TASK predicts that HfZr₂SiO₈ [Immm] has a hole effective mass (harmonic mean over directions) of 1.926 m_0. r2SCAN gives SrBiFeSnO6 [R3] (remark: not the ground state) a V/N of 12.9 A^3/atom. MACE-MPA-0 (machine-learned potential) predicts that Hf₂Mo₃ [R-3m] has a formation energy of -0.09 eV/atom. HSE06 gives Ba2Bi2O5 [Ima2] (-4.5% biaxial strain in the (001) plane, other dimensions held) (remark: doubtful: two programs disagree under PBEsol) a computed bandgap energy of 2.02 eV. MS-B86bl predicts that MoRh₈ [I4/mmm] (ε_biax = -2% in the (001) plane) has a density of states within about 0.2 eV of the Fermi energy of 0.940 states/eV per atom. HSE06 gives Ba₆NiCu [P-31c] a density of states within about 0.4 eV of the Fermi energy of 0.795 states/eV per atom, a polycrystalline shear modulus in the Voigt-Reuss-Hill approximation of 7.33 GPa, a Hill Young's modulus E_H of 18.14 GPa, a second-order elastic constant C11 of 21.35 GPa, a second-order elastic constant C12 of 6.66 GPa and a second-order elastic constant C13 of 5.41 GPa. In the lab, HgWO4 (C2/c) shows a volume of 13.47 Å³/atom (295 K, diffraction). PET-OMAD-S (machine-learned potential) gives HgWO4 [C2/c] a V/N of 14.2 A^3/atom. rev-vdW-DF2 predicts that LiCaCl3 [Cmc21] has a formation energy of -2.31 eV/atom. rSCAN predicts that Rh₂B [Pnnm] (under 4 GPa) has a density of states within about 0.2 eV of the Fermi energy of 0.808 states/eV per atom. PBEsol gives TlInF₆ [R-3] a computed lowest direct band-gap energy E_dir of 2.788 eV. rev-vdW-DF2 predicts that W₃CrO₁₂ [Cm] (remark: doubtful: the cells may differ in a second way, such as a distortion that only some of them made, so their differences needn't come from the stated change) has an effective mass of electrons of 0.86 m_0. HSE06 predicts that Sc2BiSbO6 [R3] has a computed bandgap energy of 4.41 eV. As measured, unstrained SrRuO3 (perovskite, Pnma) has an ordered moment of 1.4 μB (for Ru, neutron diffraction). PBEsol gives SrRuO₃ [Imma] (ε_biax = -2% in the (010) plane) a density of states within about 0.2 eV of the Fermi energy of 0.571 states/eV per atom, a spin polarization around the Fermi energy of -11.51 %, a maximum local spin moment of 1.088 μ_B, a strain-induced change in total energy of 12.31 meV/atom and an average of the two in-plane principal stresses (tension taken as positive) of -7.857 GPa. HSE12s gives C₁₀H₈Br₂Fe [P2₁] (under 1 GPa) a computed lowest direct band-gap energy E_dir of 5.526 eV. Stillinger-Weber (force field) gives CdHg₄Te₅ [I-4] a V/N of 33.8 A^3/atom. SevenNet-0 (machine-learned potential) gives MnNi₂ [Cm] a polycrystalline shear modulus in the Voigt-Reuss-Hill approximation of 45.01 GPa, a Hill Young's modulus E_H of 122.8 GPa, a Poisson's ratio (Voigt–Reuss–Hill average) of 0.364, a polycrystalline P-wave velocity of 5.054 km s⁻¹, a polycrystalline transverse sound velocity of 2.335 km s⁻¹ and a Debye temperature from elastic wave velocities of 346.4 K. SevenNet-0 (machine-learned potential) gives TiCrIr6 [P-6m2] a second-order elastic constant C44 of 58.74 GPa, a Poisson's ratio (Voigt–Reuss–Hill average) of 0.393, a polycrystalline P-wave velocity of 4.519 km s⁻¹, a polycrystalline transverse sound velocity of 1.901 km s⁻¹ and a Debye temperature from elastic wave velocities of 263.9 K. HISS gives LaNiO6Br [P312] (on the lattice of LaNiO6I) a computed bandgap energy of 4.10 eV. DD-r²SCANH gives C₂₄H₁₆S₂ [P2₁/c] (under 0.5 GPa) a computed lowest direct band-gap energy E_dir of 3.313 eV. HSE06 gives Cu₂SiSe₃ [Cc] (ε_biax = +1.5% in the (100) plane) a threshold energy for strong absorption (10 per micrometer) of 1.887 eV, a reflectance at 589 nm of 31.97 %, a real refractive index (589 nm) of 3.432, a 589 nm extinction coefficient of 0.732, a real refractive index (193 nm) of 2.372 and a 193 nm extinction coefficient of 1.427. PET-OMAD-S (machine-learned potential) predicts that Sc₂PdCu [P4/mmm] has a lowest zone-center optical phonon frequency (negative if imaginary) of 110.9 cm⁻¹. AM05 gives Ru₁₃Sn₃ [Pm-3m] a computed bandgap energy of 0.00 eV. r2SCAN gives CuPN2 [I-42d] a hole effective mass (harmonic mean over directions) of 2.051 m_0 and a median energy of optical transitions of 8.432 eV. vdW-DF-cx gives Hf₃TiBi₂As₂ [P-3m1] (0% unlike-species pairs, P-3m1 ordering) (remark: doubtful: it includes the strain energy of another functional's geometry) a formation energy of -0.64 eV/atom.